First-principles data

With DFT (r2SCAN), we obtain for Hf substituting for In in rock-salt InSe in Fm-3m (1 in 16) a density of states within about 0.4 eV of the Fermi energy of 0.412 states/eV per atom.
With BEEF-vdW, we obtain for a neutral vacant Pu site in In3 Pu1 in Pm-3m (32-atom cell) a density of states within about 0.4 eV of the Fermi energy of 1.428 states/eV per atom, a DOS spin polarization near E$_{F}$ of -0.08 %, a total spin moment m$_{s}$ of the cell of 4.692 μB and a maximum spin magnetic moment on a single atom of 5.552 μB.
With DFT (PBEsol), we obtain for Cs1 Rb2 S2 Se2 Ta1 in Fmm2 a formation energy from the elements of -1.19 eV atom⁻¹.
With HSE06+D3(BJ), we obtain for a neutral Au vacancy (site 1 of 2) in AuGaTe2 in P1 (32-atom cell, from the pure elements) (remark: doubtful: it includes the strain energy of another functional's geometry) a defect formation enthalpy ΔH$_{f}$ of 0.97 eV.
Calculations on ScZrRh2 in Fm-3m with PET-OMat-S (machine-learned potential) yield a Voigt–Reuss–Hill shear modulus of 28.15 GPa, an E$_{VRH}$ of 79.46 GPa, a C11 of 163.4 GPa, a C12 of 142.5 GPa, a C44 of 53.24 GPa and an isotropic Poisson ratio (VRH) of 0.411.
Calculations on a neutral Ta antisite on the Hf site in Hf1 Se4 Ta1 in P-3m1 (36-atom cell, from the pure elements) with HSE06+D3(BJ) (remark: doubtful: it includes the strain energy of another functional's geometry) yield a defect formation enthalpy ΔH$_{f}$ of 2.30 eV.
Calculations on a (001) film of Pd2 Te1 (about 12 Å thick, with Pt for the outermost Pd) with SCAN+rVV10 yield a density of states within about 0.2 eV of the Fermi energy of 0.451 states/eV per atom.
With DFT (PBEsol), we obtain for Ni3 Y1 in C2/m a density of states within about 0.4 eV of the Fermi energy of 0.995 states/eV per atom, a DOS spin polarization near E$_{F}$ of -5.21 % and a maximum spin magnetic moment on a single atom of 0.074 μB. Measurements on Ni3 Y1 (R-3m) find an ordered moment of 0.065 μB (for Ni, neutron diffraction).
Calculations on the ordered Ta$_{0.5}$Nb$_{0.5}$W(110) surface in Fm-3m (11.3 Å film) with r2SCAN+SOC yield a density of states within about 0.2 eV of the Fermi energy of 0.783 states/eV per atom.
Calculations on a neutral vacant S site (site 2 of 5) in a sheet of Mo2 S5 Te1 W1 (27-atom cell) with HISS yield a computed largest energy gap near the Fermi level of 1.531 eV and a computed energy gap between occupied and unoccupied states of 1.531 eV.
With PET-OMAD-S (machine-learned potential), we obtain for the Sn1 Te3(100) surface in P4/nmm (8.8 Å film) a surface formation energy of 0.30 J m⁻².
Calculations on Ir4InSe8 in I-4m2 with DFT (r2SCAN) yield a density of states within about 0.4 eV of the Fermi energy of 0.503 states/eV per atom.
With BEEF-vdW, we obtain for Zn5Cd3Hg2Se2Te8 in Pm a computed band gap E$_{g}$ of 0.15 eV.
With PET-OMat-S (machine-learned potential), we obtain for B substituting for Al (site 3 of 3) in Al5 Ga1 P6 in P-4m2 (1 in 20) a substitution energy E$_{sub}$ of 1.70 eV.
Calculations on a sheet of Co2 Ni1 Te6 in P-31m (2 layers) with vdW-DF yield a WF of 4.74 eV.
Calculations on a neutral vacant Mn site in Ga3 Ir4 Mn1 in I4/mmm (32-atom cell, from the pure elements) with PET-OMat-S (machine-learned potential) yield a defect formation enthalpy ΔH$_{f}$ of 1.18 eV.
With hybrid DFT (HSE06), we obtain for the Ca1 Cu1 Ga1 La1(110) surface in F-43m (12.8 Å film) a computed band gap E$_{g}$ of 0.00 eV.
With hybrid DFT (HSE06), we obtain for Co substituting for Rh (site 2 of 2) in Ba1 Rh2 Si2 in P2$_{1}$/c (12.5% Co) a density of states within about 0.4 eV of the Fermi energy of 0.239 states/eV per atom.
Calculations on H substituting for Ti in tetragonal SrTiO$_{3}$ in I4/mcm (1 in 8) with DFT (PBEsol) (remark: doubtful: the moment doesn't fit the electron count, so bands are partly filled on this k-mesh) yield a total spin moment m$_{s}$ of the cell of 1.655 μB and a maximum spin magnetic moment on a single atom of 0.240 μB.
Calculations on C1 Hf2 N5 Nb4 in P3m1 with rMS-RPBEl yield a density of states within about 0.4 eV of the Fermi energy of 0.309 states/eV per atom.
With DFT (LDA), we obtain for Hf2 S4 Se1 Ta1 Te1 in Cm (remark: doubtful: it includes the strain energy of another functional's geometry) a formation energy from the elements of -1.17 eV atom⁻¹.
Calculations on Ti substituting for Sc (next to 3 As, 1 Ge and 2 Se) in As2 Ge1 Sc4 Se1 in P2/m (25% Ti) with DFT (r2SCAN) yield a lattice parameter a of 6.601 Å, a unit-cell parameter b of 3.816 Å, a unit cell dimension c of 6.631 Å, a mean distance between the dopant and its 6 nearest neighbours of 2.659 Å and a per-atom volume change ΔV/V$_{0}$ of -4.149 %.
Calculations on Ni2 Ti3 Zn1 in P4/mmm with DFT (r2SCAN) (remark: doubtful: the k-mesh, or the interpolation on it, may be too coarse) yield a lattice parameter a of 3.052 Å and a unit cell dimension c of 9.012 Å.
Calculations on Ba substituting for Sr in F6 Mo1 Sr1 in P312 (1 in 6) with LC-ωPBE yield a computed energy gap between occupied and unoccupied states of 8.642 eV, a total spin moment m$_{s}$ of the cell of 12 μB and a maximum spin magnetic moment on a single atom of 1.280 μB.